First-principles data

- Ti3VCr2N6 (space group C2/m, monoclinic): HSE12 computed band gap 0.0 eV
- ScAuC2 (space group Amm2, orthorhombic), on the lattice of ScNiC2: DFT-HSE06 computed band gap 0.0 eV
- Ga2AlPAs2 (space group P3m1): DFT-HSE06 computed band gap 2.0 eV
- CaMgAgAlS4 (space group I-4, tetragonal): GW (G0W0 from r2SCAN) computed band gap 3.7 eV
- KAu2PSe4 (space group I222, orthorhombic), at 1.5 GPa: GW (G0W0 from r2SCAN) computed band gap 1.8 eV
- Ba3SiO5 (space group P-43m, cubic): M05 computed band gap 5.6 eV
- chalcopyrite LiInTe2 (space group I-42d, tetragonal), +2.4% biaxial strain in the (110) plane, other dimensions held: PBEsol+D3(BJ) computed band gap 1.5 eV; vs experimental value: unstrained LiInTe2 (tetragonal, I-42d): band gap 1.5 eV (direct)
- wurtzite-derived Zn2SbN3: r2SCAN+D3(BJ) computed band gap 0.7 eV; vs experimental value: Zn2SbN3 (alloy, P63mc): band gap 1.55 eV (film, 4.25 K, near-band-edge photoluminescence)
- TeSe3O8 (space group Ama2), -2% uniaxial strain along [010]: HSE06+D3(BJ) computed band gap 4.6 eV
- B2PSb (space group R3m), +1.5% uniaxial strain along [0001], other dimensions held: TASK computed band gap 0.5 eV
- Ba2Au2Zn (space group Immm, orthorhombic), on the lattice of Ba2Rh2Zn: DFT-HSE06 computed band gap 0.0 eV
- RbKZn2As2 (space group P-3m1, trigonal), on the lattice of RbKZn2P2: M06-SX computed band gap 1.1 eV
- Hf2SnGeO8 (space group Cmm2, orthorhombic): WC computed band gap 2.3 eV
- Pb2GeSi5 (space group P3m1, trigonal): DFT-HSE06 computed band gap 0.0 eV
- Mo4S7Se (space group Cm): HSE06+D3(BJ) computed band gap 1.2 eV
- Mg2Zn3CdSe6 (space group P1, triclinic): DFT-PBEsol computed band gap 1.5 eV
- NaAgCdSnO4 (space group I-4, tetragonal): DFT-HSE06 computed band gap 1.7 eV
- MgZn4S3Se2 (space group R3m, rhombohedral): DFT-HSE06 computed band gap 2.6 eV
- NiF3 (space group R-3c), on the lattice of PdF3: HSE12s (remark: doubtful: it relaxed to a cell whose proportions differ from the given one's by over 8%) computed band gap 0.0 eV
- alpha-SrSiO3 (space group C2/c, monoclinic), +3.6% biaxial strain in the (001) plane: GW (G0W0 from PBEsol) computed band gap 6.8 eV
- Na3CuAgAuC6 (space group Cm, monoclinic): GW (G0W0 from PBE) computed band gap 2.2 eV
- NaAl2S3I (space group Cm, monoclinic), -2.25% biaxial strain in the (001) plane: DFT-HSE06 computed band gap 3.5 eV
- Ba2MgCdZn2Se6 (space group C2/m, monoclinic), -0.8% biaxial strain in the (010) plane: DFT (LDA) computed band gap 1.9 eV
- Sb2O5 (space group Fdd2), +2% biaxial strain in the (001) plane, other dimensions held: CAM-B3LYP+SOC computed band gap 5.3 eV; vs experimental value: Sb2O5 (phase not stated): band gap 3.0 eV (anodic passive film on the metal)
- V2InN (space group R-3m, rhombohedral): DFT-PBEsol computed band gap 0.0 eV
- ZnAlBO4 (space group I-4, tetragonal), at 4 GPa: DD-r2SCANH computed band gap 8.2 eV
- CsTaO3 (space group Cmmm): DFT (LDA) computed band gap 1.9 eV
- MnPd5 (space group P-62m), +6.75% shear strain between [1-100] and [11-20]: HISS (remark: not the ground state) computed band gap 0.0 eV
- RhPSe (space group P213, cubic): DFT-HSE06 computed band gap 1.9 eV
- Hf3S3SeTe2 (space group P31m), +1.12% shear strain between [11-20] and [0001]: r2SCAN+D3(BJ) computed band gap 0.4 eV
- Mg2ZnBi2 (space group P3m1, trigonal): DFT-HSE06 computed band gap 0.0 eV
- Ca2AuAs (space group R3m, rhombohedral): DFT-HSE06 computed band gap 0.6 eV